formula; space group; case; measured; theory; remark; calculated minimum direct energy gap [eV]
BeCd4SSe4; R3m; (11-20) surface, 8.2 Å film; -; r²SCAN+D3(BJ); -; 2.022
monoclinic Ga2O7Si2; C2/m, No. 12; (110) slab, 4.8 Å film; -; HSE; -; 4.956
Bi2STeI2; Pm; sheet, 1 layer; -; GW (G₀W₀@PBEsol); -; 2.894
Ti2Sn3S4Se6; Cm; sheet, 2 layers; -; rVV10; -; 0.542
Ra2Si; Fm-3m; (110) surface, 11.4 Å film; -; HLE17; -; 0.279
tetragonal CrCu2S4; P-42m, No. 111; -; -; mTASK; -; 0.673
orthorhombic N2OTaY; Pmc21, No. 26; (010) slab, 6.1 Å film; bulk N2OTaY (alloy, Pnma): band gap = 2.1 eV (diffuse reflectance); AM05; -; 1.984
HfSn2S6; P-31m; sheet, 1 layer; -; HISS; -; 2.541
ScIrO4; P21/c; -; -; HISS; doubtful; 0.350
orthorhombic Ca2CdSb2; Cmc21, No. 36; (010) slab, 8.6 Å film; -; HSE; -; 0.998
hexagonal AgAuK2Te2; P-6m2, No. 187; (11-20) slab, 4.7 Å film; -; r²SCAN; -; 2.114
rhombohedral AgSSeY; R-3m, No. 166; (10-11) slab, 11.2 Å film; -; HISS; -; 2.577